Simulation summary

Q: What does HSE06 give for B<sub>6</sub>P<sub>2</sub>AsSb<sub>3</sub> (P3m1, #156)?
A: The average volume per atom is 15.0 A^3/atom.

Task: estimate the HSE06 result for PtIr<sub>5</sub> (Cmmm, #65) ((001) biaxial strain, ε = +2%).
Answer: average volume per atom 14.5 A^3/atom

Task: estimate the r2SCAN result for GaInAu<sub>2</sub>Te<sub>4</sub> (I-42m, #121).
Answer: average volume per atom 31.7 A^3/atom

Task: estimate the PET-OMAD-S (machine-learned potential) result for Ta<sub>2</sub>AlScO<sub>8</sub> (P2/m, #10).
Answer: average volume per atom 11.0 A^3/atom

Task: estimate the LDA result for B<sub>5</sub>N<sub>3</sub>As<sub>2</sub> (Imm2, #44).
Answer: average volume per atom 8.4 A^3/atom

Task: estimate the WC result for LuNa<sub>3</sub>I<sub>6</sub> (R3, #146).
Answer: average volume per atom 37.8 A^3/atom

When unstrained SnCo2Mn (Fm-3m) is measured, the volume is 13.57 Å³/atom (diffraction).
Q: What does r2SCAN+rVV10 give for full-Heusler SnCo<sub>2</sub>Mn (-3% [110] uniaxial strain)?
A: The average volume per atom is 12.9 A^3/atom.

As measured, WSe2 (P63/mmc) has a volume of 20.15 Å³/atom (diffraction).
Task: estimate the PET-OMAD-S+D3(BJ) (machine-learned potential) result for 2H-tungsten diselenide.
Answer: average volume per atom 18.8 A^3/atom

Task: estimate the PBEsol result for ZnIr<sub>3</sub> (Cmmm, #65).
Answer: average volume per atom 13.9 A^3/atom

Experimentally, CuSc (Pm-3m) has a volume of 17.26 Å³/atom (diffraction).
Q: What does PBEsol give for CsCl-type CuSc?
A: The average volume per atom is 16.6 A^3/atom.

In the lab, Pt3Ti (Pm-3m) shows a volume of 14.80 Å³/atom (diffraction).
Task: estimate the EAM (force field) result for L12 Pt<sub>3</sub>Ti.
Answer: average volume per atom 15.5 A^3/atom

Q: What does PBEsol give for RbTlSiSe3 (P1)?
A: The average volume per atom is 30.5 A^3/atom.

Q: What does LDA give for hexagonal tricobalt nitride?
A: The average volume per atom is 9.0 A^3/atom.

Q: What does HISS+SOC give for La4Ga4SeS (C2/m)?
A: The average volume per atom is 25.1 A^3/atom.

Q: What does r2SCAN give for SnSiGe2 (Pmc21)?
A: The average volume per atom is 24.7 A^3/atom.

In the lab, CrBaF6 (R-3m) at ambient pressure shows a volume of 13.83 Å³/atom (diffraction).
Q: What does r2SCAN give for CrBaF<sub>6</sub> (R-3m, #166) (external pressure of 8 GPa)?
A: The average volume per atom is 12.6 A^3/atom.

Task: estimate the PBEsol result for HgCdBe<sub>2</sub>Se<sub>4</sub> (I-4, #82).
Answer: average volume per atom 21.8 A^3/atom

Experiment gives MoNi4 (I4/m) a volume of 11.66 Å³/atom (diffraction).
Task: estimate the PBEsol result for MoNi4 (I4/m).
Answer: average volume per atom 11.2 A^3/atom

Q: What does PBEsol give for NbW<sub>2</sub> (Cmcm, #63) ((100) biaxial strain, ε = -1.2%)?
A: The average volume per atom is 16.0 A^3/atom.

Task: estimate the HSE06 result for MgHg2Zn3Te6 (P3m1) (-2.4% uniaxial strain along [0001]).
Answer: average volume per atom 31.5 A^3/atom

Task: estimate the PBEsol result for Al<sub>3</sub>MoTi<sub>2</sub> (P2/m, #10).
Answer: average volume per atom 15.4 A^3/atom

Task: estimate the rSCAN result for IrWTa<sub>2</sub> (Fm-3m, #225).
Answer: average volume per atom 16.4 A^3/atom

Q: What does MACE-MPA-0 (machine-learned potential) give for V<sub>2</sub>YLaO<sub>8</sub> (I-4m2, #119) (external pressure of 9 GPa)?
A: The average volume per atom is 13.8 A^3/atom.

Task: estimate the MS2 result for VLiTe<sub>2</sub> (P6<sub>3</sub>/mmc, #194) ((0001) biaxial strain, ε = +1%).
Answer: average volume per atom 21.3 A^3/atom